Calculated properties

PBEsol run on chalcopyrite AgGaSe2, carriers: holes, per-atom: 0.1 finished: SC transition temperature (hole-doped, 0.1 h⁺/atom) = 0.1 K, anisotropic Tc at a doping of 0.1 holes per atom = 0.2 K, electron-phonon coupling constant λ at a doping of 0.1 holes per atom = 0.35, Allen–Dynes logarithmic average frequency (0.1 holes/atom) = 8.8 meV
r2SCAN run on Nb2Te4O13 [Pc] finished: G-modulus = 22 GPa, Young's modulus E = 58 GPa
r2SCAN run on ThZr2Co9 [R-3m], (01-18) face finished: surface energy per unit area = 2.1 J/m2
a fit to the RPA's screening (on r2SCAN's bands) run on K2PbIn2O6 [Cmcm] finished: inverse screening length = 1.33 Å⁻¹
r2SCAN run on Li3PrS3 [R-3] (remark: 4f moments left out) finished: magnetization M = 0.0 μB/atom
r2SCAN run on Pt5AgP [P4/mmm] finished: heat of formation = -0.2 eV per atom
PBEsol run on Y2Ni2Sn [Immm], (1 1 2) face, spin polarization neglected finished: surface energy per unit area = 1.2 J/m2
r2SCAN run on Ti6CSe2 [P-62m] finished: average volume per atom = 14 A^3/atom
r2SCAN with the coupling to phonons run on Nd2BC [C2/m] finished: r2SCAN Sommerfeld coefficient = 7.66 mJ/(mol K²)
DD-r2SCANH with spin-orbit coupling run on wurtzite ZnTe [P63mc] finished: offset of the lowest direct gap above the band gap computed with DD-r²SCANH = 0.00 eV
HSE06 run on GeS [Cmc21] finished: calculated minimum vertical gap between the valence and conduction bands = 1.54 eV [experimental value: GeS (Pnma): smallest direct gap 1.7 eV (single crystal, 20 K, photoreflectance)]
Boltzmann equation in the hybrid HSE06 run on CsScMo2O8 [P-3m1] finished: avg. phonon linewidth/frequency (300 K, BTE, HSE06) = 24.11 %
Boltzmann equation in r2SCAN+U+rVV10 run on V3Si2O8 [Cmce] finished: relative contribution of phonon coherences to the lattice thermal conductivity at 300 K (BTE, r2SCAN+U) = 4.00 %, mean relative phonon linewidth at 300 K (BTE, r2SCAN+U) = 0.90 %
HSE06 run on β-Li2SO4 [P21/c] finished: calculated minimum vertical gap between the valence and conduction bands = 8.12 eV, mass density = 2.21 g/cm³, energy above the lowest-energy combination of other phases = -158 meV/atom [experimental value: density 2221 kg/m³ (monoclinic, 298 K)]
HSE06 run on GaNbO4 [C2/m] finished: calculated minimum vertical gap between the valence and conduction bands = 5.41 eV
r2SCAN+rVV10 run on Bi3InTe6 [Cm], temperature: 300 finished: κL along the highest-κ direction at 300 K (r2SCAN, BTE) = 1.01 W m⁻¹ K⁻¹, average LTC at 300 K excluding isotope scattering, from r2SCAN Boltzmann transport calculations = 0.78 W m⁻¹ K⁻¹, 4ph scattering rate Γ_4ph normalised by the total rate for heat-carrying modes at 300 K (BTE with r2SCAN force constants) = 10.9 %, MFP below which phonons contribute 50% of κ_lat at 300 K (r²SCAN, BTE) = 22.7 nm
r2SCAN+rVV10 run on antiperovskite Ce3InC finished: magnetization M = 0.5 μB/atom
G0W0 with spin-orbit coupling run on HgCd2Se3 [Cc] finished: calculated bandgap = 0.8 eV
r2SCAN+rVV10 run on MgAl2SnAs4 [I-42m] finished: mass density = 4.15 g/cm³, energy above the lowest-energy combination of other phases = 12 meV/atom, E_coh per atom = 3.62 eV per atom
PBEsol run on Na2ZnSiTe4 [I-42m], temperature: 300 finished: lattice thermal conductivity along the most conductive direction at 300 K from the Boltzmann transport equation with PBEsol = 1.20 W m⁻¹ K⁻¹, PBEsol-BTE mean phonon thermal conductivity at 300 K neglecting phonon-isotope scattering = 0.72 W m⁻¹ K⁻¹, relative contribution of four-phonon processes to the scattering of heat-carrying modes at 300 K, from the Boltzmann transport equation with the PBEsol functional = 20.0 %, mean free path at which the normalised cumulative κph reaches 0.5 at 300 K in PBEsol BTE calculations = 6.7 nm, a-axis lattice thermal conductivity at 300 K (BTE, PBEsol) = 0.46 W m⁻¹ K⁻¹, lattice thermal conductivity along the b axis at 300 K from the Boltzmann transport equation with PBEsol = 0.46 W m⁻¹ K⁻¹
r2SCAN with independent particles and r2SCANh's gap run on Na3Bi2(BO3)3 [P21/c], gap: own, wavelength: 589, thickness: 500 finished: spread in the absorption edge across light polarizations = 0.17 eV, absorption coefficient at 589 nm = 0.00 per μm, theoretical maximum solar cell efficiency for a film 500 nm thick = 0.0 %, high-frequency dielectric constant ε∞ in the independent-particle approximation = 3.42, Abbe value = 28.4
r2SCAN+DMFT at 600 K with a fixed double counting, paramagnetic, with an assumed rate for phonons run on VCo4Be3 [R-3m], double counting: fixed, bands: r2scan, kelvin: 600 (remark: with mostly assumed scattering) finished: ρ(T = 600 K) calculated within DMFT = 58.4 uOhm cm, paramagnetic-state thermoelectric power at 600 K from dynamical mean-field theory = 9 μV K⁻¹
r2SCAN+DMFT at 600 K with a fixed double counting, paramagnetic, from the conductivity under 0.5 eV run on Mn2VAl [Fm-3m] finished: plasma energy from the DMFT conductivity integrated up to 0.5 eV = 3.12 eV
r2SCAN run on NaBa3Ti5Ta3O21 [Cmc21] finished: MFP below which phonons contribute 50% of κ_lat at 300 K (r²SCAN, BTE) = 11.6 nm, 4ph scattering rate Γ_4ph normalised by the total rate for heat-carrying modes at 300 K (BTE with r2SCAN force constants) = 16.1 %